[r²SCAN] Sc2Ti2PSb (I4mm): V/N = 18.8 Å3/atom
[r²SCAN] SmAgPb (P63mc): V/N = 26.8 Å3/atom
[TM] PuSb (P63/mmc): V/N = 30.2 Å3/atom [lab value: PuSb (Fm-3m): volume = 30.39 Å³/atom (diffraction)]
[rev-vdW-DF2] Ga2B2N3As (P3m1): V/N = 12.8 Å3/atom
[GFN1-xTB (tight binding)] InB4N5 (Imm2) (remark: doubtful: it relaxed to a cell whose proportions differ from the given one's by over 8%): V/N = 7.8 Å3/atom
[PET-OMAD-S (machine-learned potential)] Al3Sc2In2N7 (I4/mmm), -1.5% biaxial strain in the (001) plane: V/N = 10.3 Å3/atom
[HSE] YRu (Pm-3m), -0.75% uniaxial strain along [111]: V/N = 19.3 Å3/atom
[SevenNet-0 (machine-learned potential)] CrIr3Ru2 (Amm2), -0.5% uniaxial strain along [010]: V/N = 13.8 Å3/atom
[GGA-PBE] Na3FeAs2 (Ibam): V/N = 23.2 Å3/atom
[SCC-DFTB (tight binding)] ST12 Si: V/N = 18.0 Å3/atom [lab value: Si (Fd-3m): volume = 20.02 Å³/atom (298 K, diffraction)]
[AM05] CeAu2In (Fm-3m): V/N = 21.4 Å3/atom [lab value: volume = 22.28 Å³/atom (diffraction)]
[GGA-PBEsol] Ga7N2As3Sb2 (R3m), at 0.5 GPa: V/N = 20.7 Å3/atom
[r²SCAN] BaCa2Pb (Cmcm): V/N = 40.7 Å3/atom
[r2SCAN+rVV10+SOC] RuCoAg2Al6 (P3m1), -1.2% biaxial strain in the (10-10) plane: V/N = 15.5 Å3/atom
[GGA-PBEsol] PtAl4Sn (P4/mmm): V/N = 19.7 Å3/atom
[GGA-PBEsol] SnGe8C (R3m): V/N = 21.7 Å3/atom
[r2SCAN+D3(BJ)] C2H6Cl5SeTa (Cmc21): V/N = 17.2 Å3/atom
[r²SCAN] Ru2NiCu5 (P3m1): V/N = 12.1 Å3/atom
[r²SCAN] Pb4Se3Te (P2/c): V/N = 30.8 Å3/atom
[r²SCAN] Sr2MoO5 (C2): V/N = 17.4 Å3/atom
[GGA-PBEsol] Lu6O3N2 (C2/m), -0.75% biaxial strain in the (100) plane: V/N = 13.8 Å3/atom
[GGA-PBEsol] Cd3Hg2Se2Te3 (Cm), +0.8% biaxial strain in the (001) plane (remark: doubtful: it relaxed to a cell whose proportions differ from the given one's by over 8%): V/N = 32.3 Å3/atom
[HSE] BeZn2SeTe2 (P3m1): V/N = 24.7 Å3/atom
[PET-MAD-S 1.6 (machine-learned potential)] Au5Sn (R32): V/N = 18.6 Å3/atom [lab value: volume = 17.88 Å³/atom (diffraction)]